Calculated properties

Formula	Space group	System	Method	Remark	Result	expt.
ferroelectric lithium metatantalate	-	under biaxial strain of -1.2% in the (0001) plane	PBEsol0	-	calculated smallest valence-to-conduction band gap at the same k-point 6.116 eV	unstrained LiTaO3 (R3c): smallest direct gap 4.9 eV (298 K)
gallium(II) telluride	-	nanosheet, in the GaSe lattice	HSE06	-	calculated smallest valence-to-conduction band gap at the same k-point 3.115 eV	-
trigonal Bi₂PbSb₂Te₇	P3m1	-	HSE06@PBE	doubtful: the step to a band edge, which was taken from another method's bands, may not hold here	calculated smallest valence-to-conduction band gap at the same k-point 0.393 eV	-
La2BiAlO6	P-6m2	on the lattice of La2YAlO6	HSE06@PBE	-	calculated smallest valence-to-conduction band gap at the same k-point 3.715 eV	-
cubic strontium zirconium oxide	Pm3̄m	-	GLLB-SC	-	calculated smallest valence-to-conduction band gap at the same k-point 6.634 eV	-
In5BN6	P31m	-	LDA	-	calculated smallest valence-to-conduction band gap at the same k-point 0.241 eV	-
orthorhombic ordered AlP₀.₂₅As₀.₅Sb₀.₂₅	Amm2	-	PBEsol	-	calculated smallest valence-to-conduction band gap at the same k-point 0.620 eV	-
Bi3SbTe6	-	sheet	HSE06@PBE	-	calculated smallest valence-to-conduction band gap at the same k-point 1.603 eV	-
ordered W₀.₅Mo₀.₅S₂	-	nanosheet, uniaxially strained by +1% along a shortest lattice vector	PBEsol	-	calculated smallest valence-to-conduction band gap at the same k-point 1.781 eV	-
WMo3S4Te4	Pm	-	GW (G0W0 from PBEsol)	-	calculated smallest valence-to-conduction band gap at the same k-point 1.244 eV	-
rhombohedral Ga₂InO₆Sc	R3	-	SCAN	-	calculated smallest valence-to-conduction band gap at the same k-point 3.568 eV	-
geikielite (magnesium metatitanate)	-	-	HSEsol	-	calculated smallest valence-to-conduction band gap at the same k-point 5.225 eV	band gap 3.7 eV (geikielite)
trigonal ordered In₀.₅Ga₀.₅N	P3m1	6 GPa	rSCAN	-	calculated smallest valence-to-conduction band gap at the same k-point 0.701 eV	In0.5Ga0.5N (alloy, wurtzite, P63mc): band gap 1.75 eV (film, 295 K, optical absorption)
trigonal ordered In₀.₅Ga₀.₂₅Al₀.₂₅N	P3m1	-	PBE+D3	-	calculated smallest valence-to-conduction band gap at the same k-point 0.547 eV	-
Cd2ZnF6	P-3m1	-	GW (G0W0 from PBEsol)	-	calculated smallest valence-to-conduction band gap at the same k-point 6.147 eV	-
cubic sodium bromide	Fm3̄m	in the AgBr lattice	PBE	-	calculated smallest valence-to-conduction band gap at the same k-point 4.367 eV	unstrained NaBr (Fm-3m): band gap 7.1 eV
cubic barium tin oxide	Pm3̄m	-	SCAN	-	calculated smallest valence-to-conduction band gap at the same k-point 1.860 eV	smallest direct gap 3.1 eV (cubic perovskite, single crystal, optical transmission)
tetragonal BaO₉Sr₂Ti₃	P4/mmm	under biaxial strain of -1.6% in the (001) plane	HSE03	-	calculated smallest valence-to-conduction band gap at the same k-point 3.211 eV	-
ilmenite-type MnSnO3	R-3	-	HSE06	-	calculated smallest valence-to-conduction band gap at the same k-point 2.191 eV; maximum spin magnetic moment on a single atom 4.211 μ_B	-
w-boron nitride	-	-	B3LYP	-	calculated smallest valence-to-conduction band gap at the same k-point 10.46 eV	BN (hexagonal (layered), P63/mmc): smallest direct gap 6.42 eV (film, 300 K, photocurrent excitation spectroscopy)
CuAu-ordered InGaP2	P-4m2	+3% biaxial strain in the (001) plane	HSE06@PBE	-	calculated smallest valence-to-conduction band gap at the same k-point 1.202 eV	unstrained Ga0.5In0.5P (alloy, F-43m): band gap 1.98 eV
rhombohedral MoSTe	R3m	1 GPa	HSE06@PBE	-	calculated smallest valence-to-conduction band gap at the same k-point 2.022 eV	-
ScAlGaN3	Cm	-	PBE0	-	calculated smallest valence-to-conduction band gap at the same k-point 4.882 eV	-
tetragonal copper zinc tin selenide	I4̄2m	-	HSE06	-	calculated smallest valence-to-conduction band gap at the same k-point 0.476 eV	Cu2ZnSnSe4 (kesterite, I-4): band gap 1.05 eV (direct, at zone centre, diffuse reflectance and transmission)